| crystal | space group | system | theory | remark | result | measured |
|---|---|---|---|---|---|---|
| Ni<sub>3</sub>CoSi<sub>8</sub> | Cmmm, no. 65 | (001) in-plane biaxial strain of -0.5% | PBEsol | - | maximum first-shell Ni–neighbour separation r<sub>max</sub> 2.329 Å; strain along the (001) plane normal 0.393 % | - |
| CuCoSi<sub>2</sub> | Pmn2<sub>1</sub>, no. 31 | fixed CoCuGe<sub>2</sub> cell | PBE | - | D(E) averaged from about 0.2 eV below to about 0.2 eV above E<sub>F</sub> 0.474 states/eV per atom | - |
| SiO2 | P6322 | -1.5% biaxial strain in the (11-20) plane | PBE+D3 | doubtful: the cell may not be fully relaxed | computed E<sub>gap</sub> 5.47 eV | unstrained SiO2 (hexagonal, P3121): band gap = 8.9 eV (direct) |
| Zn<sub>2</sub>HgSeTe<sub>2</sub> | P3m1, no. 156 | - | PBEsol | - | atomic volume 28.2 Å^3/atom | - |
| WC-type molybdenum monophosphide | - | (0001) in-plane biaxial strain of -3% | WC | - | computed E<sub>gap</sub> 0.00 eV | unstrained MoP (P-6m2): band gap = 0 eV (a metal, no gap) |
| Cr<sub>3</sub>YMgO<sub>8</sub> | Cm, no. 8 | - | PBE+U | - | highest spin magnetic moment among all atomic sites 2.950 μB | - |
| AuLiTe | Fddd, no. 70 | - | LDA | - | directionally averaged hole effective mass (harmonic mean) 0.582 m_0 | - |
| WNb<sub>4</sub>Si<sub>5</sub> | R-3m, no. 166 | - | rev-vdW-DF2 | - | D(E) averaged from about 0.2 eV below to about 0.2 eV above E<sub>F</sub> 0.642 states/eV per atom | - |